Q: What does DD-r2SCANH with spin-orbit coupling give for Ba4BiAsO (I4mm)?
A: The calculated band gap is 0.99 eV.

Q: What does GW (G0W0 from r2SCAN) give for SrW2O6 (C2/m) (start: r²SCAN)?
A: The calculated band gap is 3.06 eV.

Task: estimate the r²SCAN result for La5NiPb3 (P63/mcm).
Answer: calculated band gap 0.00 eV

Task: estimate the DD-RSH-CAM with spin-orbit coupling result for chalcopyrite MgSiAs2.
Answer: calculated band gap 1.89 eV
In the lab, MgSiAs2 (I-42d) shows an optical gap of 1.83 eV (at an unstated temperature).

Task: estimate the r2SCAN+rVV10 result for AuRbS2 (P4/mbm).
Answer: calculated band gap 1.34 eV

Q: What does G0W0 with spin-orbit coupling give for LiAgGa2Te4 (I-4)?
A: The calculated band gap is 1.92 eV.

Q: What does HSE06 give for In2Sc4O9 (P-1)?
A: The calculated band gap is 5.10 eV.

Q: What does HSE06 give for AlScMgO4 (R3m)?
A: The calculated band gap is 6.15 eV.